According to HSE06 hybrid DFT, the (010) surface of Pt6Ni5P (Immm) (10.4 Å film) has a workfunction of 5.1 eV.
According to r2SCAN meta-GGA, the (100) facet of tetragonal Sr2Pd4P3 (I-4m2, tetragonal) (film thickness 6.3 Å) has a workfunction of 3.9 eV.
According to HISS+SOC, a (100) slab of BaCaZn (roughly 14 angstroms thick, using the ordered phase's crystallographic axes, outermost calcium atoms replaced by magnesium) has a workfunction of 2.7 eV.
At the DFT (PBEsol) level, the (110) surface of Fe5PtPdNi3 (P4mm) (3.7 Å film) shows a workfunction of 4.8 eV.
According to HSE12, the (110) facet of orthorhombic WPd4Au (Pmmm, orthorhombic) (film thickness 9.1 Å) has a workfunction of 4.9 eV.
According to r2SCAN meta-GGA, the (100) facet of monoclinic Pd5Se (C2/m, monoclinic) (film thickness 3.8 Å) has a workfunction of 4.7 eV.
According to DFT-LDA, the (11-20) facet of rhombohedral RbIrTe2 (R-3m, rhombohedral) (film thickness 4.1 Å) has a workfunction of 3.3 eV.
At the DFT-LDA level, a sheet of TiVSnS6 (R3) (2 layers) (remark: doubtful: the cells may differ in a second way, such as a distortion that only some of them made, so their differences needn't come from the stated change) shows a workfunction of 6.1 eV.
At the TM level, the (100) facet of orthorhombic Y3Ir (Pnma, orthorhombic) (film thickness 3.6 Å) shows a workfunction of 3.0 eV.
At the r2SCAN meta-GGA level, the (11-20) facet of rhombohedral Zr3C2 (R-3m, rhombohedral) (film thickness 8.3 Å) shows a workfunction of 3.0 eV.
At the r2SCAN meta-GGA level, a (110) slab of Hf3RuZn2 (t ≈ 9 Å, outermost Ru atoms replaced with Mn) shows a workfunction of 4.3 eV.
At the r2SCAN meta-GGA level, the (001) facet of monoclinic Ba4PoI4 (C2/m, monoclinic) (film thickness 10.4 Å) shows a workfunction of 2.3 eV.
At the DFT (PBEsol) level, the (11-20) facet of rhombohedral YCo2Zn (R3m, rhombohedral) (film thickness 6.0 Å) shows a workfunction of 4.1 eV.
According to HISS, the (001) facet of orthorhombic LaZr2Sn (Cmcm, orthorhombic) (film thickness 6.6 Å) has a workfunction of 3.4 eV.
At the rev-vdW-DF2 level, the (010) facet of monoclinic Mg2PdAu6 (C2/m, monoclinic) (film thickness 5.9 Å) shows a workfunction of 4.9 eV.
At the DFT (PBEsol) level, the (010) surface of TiMo8 (C2/m) (6.6 Å film) shows a workfunction of 4.8 eV.
According to HSE06 hybrid DFT, the (001) facet of cubic Mo3Zn2N (P4_132, cubic) (film thickness 10.1 Å) has a workfunction of 4.2 eV.
At the DFT (PBEsol) level, the (110) facet of cubic Ta2NbRu (Fm-3m, cubic) (film thickness 9.0 Å) shows a workfunction of 4.6 eV.
At the r2SCAN+rVV10 level, the (110) facet of orthorhombic copper(III) oxide (Fdd2, orthorhombic) (film thickness 3.7 Å) shows a workfunction of 6.7 eV.
At the DFT (PBEsol) level, the (0001) facet of hcp calcium (P6_3/mmc, hexagonal) (film thickness 9.6 Å) shows a workfunction of 3.0 eV. Experimentally, Ca (Fm-3m) has a work function of 2.87 eV.
At the HSE06 hybrid DFT level, a sheet of WMo2O8 (P-3m1) (2 layers) shows a workfunction of 6.0 eV.
According to MVS, the (10-10) facet of hexagonal YPt2Al (P6_3/mmc, hexagonal) (film thickness 7.5 Å) has a workfunction of 3.6 eV.
According to r2SCAN+rVV10, the (110) surface of Ni2AgCu5 (Pmm2) (8.3 Å film) has a workfunction of 4.9 eV.
According to HISS, the (010) facet of orthorhombic Y7Pd2S2 (Imm2, orthorhombic) (film thickness 22.3 Å) has a workfunction of 3.6 eV.
At the HSE06 hybrid DFT level, the (100) surface of Ca2Ag (I4/mmm) (3.7 Å film) shows a workfunction of 3.3 eV.
According to r2SCAN+SOC, the (110) facet of tetragonal ScHfIr2 (P4/mmm, tetragonal) (film thickness 8.8 Å) has a workfunction of 4.3 eV.
According to DFT (PBEsol), the (11-20) facet of rhombohedral Y4Ag2InGa (R-3m, rhombohedral) (film thickness 5.1 Å) has a workfunction of 3.5 eV.
At the HSE06 hybrid DFT level, a (100) film of NiAl2 (about 8 Å thick ({100} on the underlying tetragonal axes), with In for the outermost Al) shows a workfunction of 4.3 eV.
According to v2-sregTM, the (100) facet of monoclinic Hf3C2O (C2/m, monoclinic) (film thickness 14.6 Å) has a workfunction of 3.1 eV.
At the DFT (PBEsol) level, the (10-10) facet of trigonal Co2Ni2Cu (P-3m1, trigonal) (film thickness 4.3 Å) shows a workfunction of 4.6 eV.
According to DFT (PBEsol), the (110) facet of tetragonal Au4Si (I-42m, tetragonal) (film thickness 15.9 Å) has a workfunction of 4.5 eV.
At the HSE06 hybrid DFT level, the (100) facet of tetragonal Y2Pd2In (P4/mbm, tetragonal) (film thickness 3.8 Å) shows a workfunction of 3.2 eV.